Within DFT-PBE, WMn2 in Fd-3m, No. 227 is found to have a total magnetic moment per atom of 0.0 μ_B/atom. CrBe4Al in P3m1, No. 156 was studied in DFT-PBEsol, where its computed energy band gap equals 0.0 eV. Within DFT-HSE06, LuWN3 in P2_12_12_1, No. 19 is found to have a computed energy band gap of 1.7 eV. Within r2SCAN+U, SrMnO2 in P6_3mc, No. 186 is found to have a density of 4.62 g/cc. Within r2SCAN+rVV10, Rb2CuBeCl6 in Pc, No. 7 is found to have a density of 2.96 g/cc, an energy relative to the most stable decomposition products of 40 meV/atom and an atomisation energy per atom of 3.45 eV per atom. Na5OsO6 in C2/m was studied in r2SCAN+rVV10, where its largest local moment equals 0.41 μB, its magnetization equals 0.00 T and its E(lowest non-FM order) − E(FM) equals -5 meV per magnetic atom. Within DFT-r2SCAN, Ni2Al2Si3 in I4/mmm, No. 139 is found to have a total magnetic moment per atom of 0.0 μ_B/atom. Within DFT-r2SCAN, Cs2PdICl5 in I4mm, No. 107 is found to have a total magnetic moment per atom of 0.0 μ_B/atom. ZnNi(CN)2 in C2/c, No. 15 was studied in DFT-r2SCAN, where its heat of formation equals 0.2 eV per atom. Within DFT-HSE06, Y2Se3S in Pc, No. 7 is found to have a computed E_g (direct) of 1.66 eV. Ca3C4N2 in P1, No. 1 was studied in DFT-r2SCAN, where its total magnetic moment per atom equals 0.0 μ_B/atom. Li5ReO6 in C2/m, No. 12 was studied in r2SCANh, where its computed energy band gap equals 3.5 eV. Within DFT-r2SCAN, KMgAl2P3 in P4_2/mmc, No. 131 is found to have a total magnetic moment per atom of 0.0 μ_B/atom. KMnP in P4/nmm was studied in DFT-PBE, where its largest local moment equals 2.85 μB, its magnetization equals 0.00 T, its unsigned degree of spin polarisation at E_F equals 0.0 % and its E(lowest non-FM order) − E(FM) equals -80 meV per magnetic atom. Experimentally, it has an ordered moment of 3.96 μB (powder, for Mn, 12 K, neutron diffraction). SrCd2P2 in P-3m1 was studied in r2SCANh, where its total magnetic moment per atom equals 0.0 μ_B/atom. Within r2SCAN+rVV10, PON in C2, No. 5 is found to have a heat of formation of -1.3 eV per atom. In the lab, PON (alloy, I-42d) shows a formation enthalpy of -371.7 kJ/mol (298 K, high-temperature solution calorimetry in sodium molybdate melt). SrHBr in P4/nmm, No. 129 was studied in r2SCAN+rVV10, where its total magnetic moment per atom equals 0.0 μ_B/atom. Within r2SCAN+rVV10, FePS3 in C2/m, No. 12 is found to have a density of 3.14 g/cc. Experimentally, it has a density of 3.1 g/cm³ (X-ray density, X-ray diffraction). Within DFT-r2SCAN, TaNiOs2 in P4/mmm, No. 123 is found to have a density of 18.39 g/cc, an atomisation energy per atom of 7.44 eV per atom and a N(E_F) of 0.71 per eV per atom. RbWF4 in P4/mbm was studied in DFT-r2SCAN, where its atomic volume equals 17 A^3/atom. KNaFe2O4 in Pc, No. 7 was studied in DFT-PBE, where its largest local moment equals 3.19 μB, its magnetization equals 0.00 T and its E(lowest non-FM order) − E(FM) equals -634 meV per magnetic atom. W3MoS4I4 in R3m, No. 160 was studied in DFT-r2SCAN, where its total magnetic moment per atom equals 0.0 μ_B/atom. Within r2SCAN+U, Mn2VO5 in C2/c is found to have a heat of formation of -2.1 eV per atom. Within r2SCAN+U, NaCoTiO4 in P21/m is found to have a heat of formation of -2.3 eV per atom.